Calculated properties

2H-SiC in P6₃mc
functional: DFT-PBEsol
remark: without LO-TO splitting
highest Γ-point phonon frequency: 828 cm^-1
measured: SiC (3-layer polytype, F-43m): highest zone-centre phonon 795 cm⁻¹ (Raman)

CrB₄ in Immm, +0.8% (001) biaxial strain
functional: DFT-r2SCAN
remark: without LO-TO splitting
highest Γ-point phonon frequency: 953 cm^-1

CsGeSbI₆ in P312, P = 1 GPa
functional: DFT-PBEsol
remark: without LO-TO splitting
highest Γ-point phonon frequency: 169 cm^-1

Nb₃VGa₂C₂ in P3m1
functional: SevenNet-0 (machine-learned potential)
remark: without LO-TO splitting
highest Γ-point phonon frequency: 619 cm^-1